## perovskite Ti3AlC, +2.4% isotropic strain within the (001) plane
TPSS results
density of states within about 0.2 eV of the Fermi level: 0.665 states/eV per atom
energy relative to the unstrained cell: 16.80 meV/atom
mean in-plane stress, positive in tension: 8.060 GPa

## TiV4W (F-43m)
hybrid DFT (HSE06) results
volume: 14 Å³/atom

## Ag1 Ni1 Zr2 (No. 225)
OFR2 results
volume: 18 Å³/atom

## Cd1 Hg1 Mg1 S3 (No. 156)
DFT (PBEsol) results
lowest optical phonon at the zone centre (negative if imaginary): 29.18 cm⁻¹

## HfTeH2 (I4mm)
PBEsol on HSE06 bands+SOC results
remark: doubtful
electron mobility at 300 K (mean over directions): 383.9 cm²/(V s)
electron mobility at 300 K (in the basal plane): 345.5 cm²/(V s)
hole mobility at 300 K (mean over directions): 317.6 cm²/(V s)
hole mobility at 300 K (in the basal plane): 166.8 cm²/(V s)
hole mobility at 300 K (along c): 619.2 cm²/(V s)

## Ga3 P1 Sb2 (No. 119)
DFT (PBEsol) results
highest zone-centre vibration of the computed cell: 316.2 cm⁻¹

## zirconium(IV) oxide (ZrO2) (No. 29), +1% isotropic strain within the (010) plane
DFT (PBEsol) results
remark: without LO-TO splitting
highest zone-center phonon frequency: 708 cm-1
observed: unstrained ZrO2 (monoclinic, P21/c): highest zone-centre phonon 753 cm⁻¹ (powder, Raman spectroscopy)

## In2 Ni6 Sc3 Zn1 (No. 71)
HISS results
density of states within about 0.4 eV of the Fermi level: 0.440 states/eV per atom
energy of mixing from ScNi2In and ScNi2Zn in the Fm-3m structure: 7.543 meV/atom

## CaTe (F-43m)
DFT (r2SCAN) results
computed smallest direct gap: 3.526 eV

## Ge2 Hf1 La1 Ni2 (No. 164), lattice parameters set to LaTiNi2Ge2 values
LAK results
density of states within about 0.2 eV of the Fermi level: 0.494 states/eV per atom

## Ti2Sn3S7Se3 (P3m1), -1.5% uniaxial strain along [11-20]
r2SCAN+D3(BJ) results
volume: 22 Å³/atom

## Cd1 Ir2 Sn2 (No. 164), +3% isotropic strain within the (0001) plane
HISS results
volume: 20 Å³/atom